DFT results

## trigonal Be3 Se1 Te5 Zn3 (P3m1)
DFT-PBEsol results
remark: without LO-TO splitting
top zone-centre optical mode: 512 cm⁻¹

## monoclinic Be2 Cs1 I5 (C2)
DFT-PBEsol results
remark: without LO-TO splitting
top zone-centre optical mode: 494 cm⁻¹

## Pt4Cu3AgSb8 (P-3m1)
MACE-MPA-0 (machine-learned potential) results
remark: without LO-TO splitting
top zone-centre optical mode: 196 cm⁻¹

## triclinic C₂₀H₁₈F₂N₂O₄ (P1̄), at 0.5 GPa
rVV10 results
remark: without LO-TO splitting
top zone-centre optical mode: 3173 cm⁻¹

## hexagonal Ru3 Ta4 (P6/mmm)
MACE-MPA-0 (machine-learned potential) results
remark: without LO-TO splitting
top zone-centre optical mode: 290 cm⁻¹

## tetragonal Cs2 F4 Hf1 I2 (I4/mmm)
DFT-PBEsol results
remark: without LO-TO splitting
top zone-centre optical mode: 591 cm⁻¹

## tetragonal B1 Ga4 P5 (I4̄m2)
DFT-PBEsol results
remark: without LO-TO splitting
top zone-centre optical mode: 628 cm⁻¹

## wurtzite Si₀.₅Ge₀.₅ (P6₃mc)
MACE-MPA-0 (machine-learned potential) results
remark: without LO-TO splitting
top zone-centre optical mode: 320 cm⁻¹
lab value: Si0.5Ge0.5 (diamond-type random alloy, Fd-3m): highest zone-centre phonon = 490 cm⁻¹ (film, 300 K, Raman scattering)

## rhombohedral Hg2 Pb2 Se5 Sn1 (R3m)
SevenNet-l3i5 (machine-learned potential) results
remark: without LO-TO splitting
top zone-centre optical mode: 150 cm⁻¹

## cubic Ba1 Rh1 Si1 (P2₁3)
PET-OMat-S (machine-learned potential) results
remark: without LO-TO splitting
top zone-centre optical mode: 320 cm⁻¹

## hexagonal Co3 Re1 (P6₃/mmc)
DFT-r2SCAN results
remark: doubtful; without LO-TO splitting
top zone-centre optical mode: 292 cm⁻¹

## tetragonal Ag1 Ga5 (I4/mcm)
PET-OMat-S (machine-learned potential) results
remark: without LO-TO splitting
top zone-centre optical mode: 190 cm⁻¹

## wurtzite InN (P6₃mc), +0.75% biaxial strain in the (0001) plane
DFT-r2SCAN results
remark: without LO-TO splitting
top zone-centre optical mode: 566 cm⁻¹
lab value: InN (F-43m): highest zone-centre phonon = 457 cm⁻¹ (film, Raman scattering)

## Ga4SiC4 (P63mc)
SevenNet-l3i5 (machine-learned potential) results
remark: without LO-TO splitting
top zone-centre optical mode: 752 cm⁻¹

## tetragonal Au1 Ga1 Hg2 Te4 (I4̄)
DFT-r2SCAN results
remark: without LO-TO splitting
top zone-centre optical mode: 198 cm⁻¹

## orthorhombic Br1 Cl1 F1 H3 Sn1 (Pnma)
HSE06+D3(BJ) results
remark: without LO-TO splitting
top zone-centre optical mode: 2031 cm⁻¹